Calculated properties

- Sr2OPo [P4/nmm]: r2SCAN meta-GGA calculated minimum direct energy gap 2.255 eV
- GaSBr [Pmn21]: BEEF-vdW calculated minimum direct energy gap 2.038 eV
- Mg3V2O8 [Cmce], +1% biaxial strain in the (001) plane: DFT (PBEsol) calculated minimum direct energy gap 3.337 eV; vs expt.: unstrained Mg3V2O8 (Cmce): optical gap 3.85 eV (fundamental absorption boundary, optical absorption)
- Lu3AlC2F4 [Cm]: LC-ωPBE calculated minimum direct energy gap 7.229 eV
- scheelite SrWO4 [I4_1/a], +1.5% strain along [110], no Poisson relaxation: r2SCAN meta-GGA calculated minimum direct energy gap 4.947 eV
- rock-salt SrO, +2.25% strain along [001], no Poisson relaxation: HSE06 hybrid DFT calculated minimum direct energy gap 4.832 eV; vs expt.: SrO (Fm-3m): smallest direct gap 5.79 eV (at X, at an unstated temperature, by optical measurements, on a single crystal)
- Mo2SnS2Se4 [P3m1]: PBEsol0 calculated minimum direct energy gap 2.214 eV
- Al6AsSb5 [P3m1], cell parameters taken from Ga6AsSb5: r2SCAN meta-GGA calculated minimum direct energy gap 0.833 eV
- SrMgC2O6 [R-3], +1% equibiaxial strain in (0001): HSE06 hybrid DFT calculated minimum direct energy gap 7.224 eV
- CsRbAuBi [Ama2], cell parameters taken from CsKAuBi: CAM-B3LYP calculated minimum direct energy gap 3.802 eV
- NaSrAlH6 [F-43m], shear strain of +1.5% between the [001] and [110] directions: r2SCAN+D4 calculated minimum direct energy gap 3.189 eV
- VAsP [C2/m]: r2SCAN0 (remark: doubtful) calculated minimum direct energy gap 0.772 eV